DFT results

SrLiBO$_{3}$ (P2$_{1}$/c), structure from r2SCAN relaxation | QSGW with the vertex | calculated E$_{g}$: 8.92 eV [experimental value: SrLiBO3 (P21/c): optical gap = 5.81 eV (powder, Gd-doped phosphor study, sol-gel, diffuse reflectance)]
praseodymium monoarsenide (Fm$\bar{3}$m) | BEEF-vdW (remark: 4f levels left out) | calculated E$_{g}$: 0.00 eV
BaLiB$_{9}$O$_{15}$ (R$\bar{3}$c), structure from r2SCAN relaxation | HLE17 | calculated E$_{g}$: 7.51 eV
6H-perovskite MgBa$_{3}$Sb$_{2}$O$_{9}$ | PBE0 | calculated E$_{g}$: 5.68 eV
rock-salt lanthanum monophosphide, structure from r2SCAN relaxation | r²SCAN0 | calculated E$_{g}$: 0.90 eV
nickel monoxide (Fm$\bar{3}$m), structure from r2SCAN with a Hubbard U correction | G₀W₀@r²SCAN | calculated E$_{g}$: 3.66 eV [experimental value: band gap = 3.7 eV (rock salt)]
SiS2-type beryllium dichloride | HSEsol | calculated E$_{g}$: 7.71 eV
α-aluminium oxide | r²SCAN0 | calculated E$_{g}$: 9.74 eV [experimental value: band gap = 8.8 eV (α (sapphire))]
lanthanum oxytelluride (I4/mmm), structure from r2SCAN relaxation | DD-r²SCANH with spin-orbit coupling | calculated E$_{g}$: 3.08 eV
BiTaO4 (Pnna), on the r2SCAN structure | LC-ωPBE | calculated E$_{g}$: 9.58 eV [experimental value: BiTaO4 (P-1): band gap = 2.77 eV (powder, UV-visible diffuse reflectance)]
zinc cobaltite (Fd$\bar{3}$m), structure from r2SCAN with a Hubbard U correction | r²SCANh | calculated E$_{g}$: 3.15 eV [experimental value: ZnCo2O4 (Fd-3m): optical gap = 2.26 eV (film, optical transmission)]
Sm4GaSbS9 (Aea2), on the r2SCAN structure | HSE06 hybrid DFT (remark: 4f levels left out) | calculated E$_{g}$: 3.08 eV [experimental value: band gap = 2.23 eV (orthorhombic)]
W$_{2}$BiErO$_{9}$ (Pnma), structure from r2SCAN relaxation | DD-r²SCANH (remark: 4f levels left out) | calculated E$_{g}$: 4.97 eV
wulfenite (lead(II) molybdate), structure from r2SCAN relaxation | HLE17 | calculated E$_{g}$: 2.89 eV
HgBaSe$_{2}$ (Pmc2$_{1}$), using the r2SCAN-rVV10 relaxed structure | G₀W₀@r²SCAN, plus r²SCAN's shift by spin-orbit coupling | calculated E$_{g}$: 1.79 eV [experimental value: band gap = 1.56 eV (optical diffuse reflectance spectroscopy)]
KOs2O6 (Fd-3m) | r²SCAN0 | calculated E$_{g}$: 0.00 eV [experimental value: band gap = 0 eV (a metal, no gap)]
Mn$_{3}$Sm$_{2}$Sb$_{4}$S$_{12}$ (C2/m) | PBE+D3 (remark: D3 may have made this false; 4f levels left out) | calculated E$_{g}$: 0.61 eV [experimental value: optical gap = 1.5 eV]
RhCeAs (Pnma) | HSE06 hybrid DFT | calculated E$_{g}$: 0.00 eV
ε-tellurium(IV) iodide | r²SCAN+D4 | calculated E$_{g}$: 1.85 eV
strontium selenate (P2$_{1}$/c) | PBE0 | calculated E$_{g}$: 6.83 eV
Cs2ZnSn3Se8 (P212121, orthorhombic), after r2SCAN+rVV10 structural relaxation | CAM-B3LYP | calculated E$_{g}$: 4.50 eV [experimental value: band gap = 2.12 eV (orthorhombic)]
cobalt diphosphide (P2$_{1}$/c), structure from r2SCAN relaxation | PBE0 | calculated E$_{g}$: 1.38 eV [experimental value: band gap = 0.34 eV (powder, temperature dependence of resistivity)]
Cd2EuP2 (P-3m1) | B3LYP | calculated E$_{g}$: 1.07 eV [experimental value: band gap = 1.23 eV (4 K, infrared transmission edge)]
LiGaSe2 (Pna21), on the r2SCAN structure | evGW0 | calculated E$_{g}$: 3.97 eV [experimental value: band gap = 3.65 eV (single crystal, 298 K)]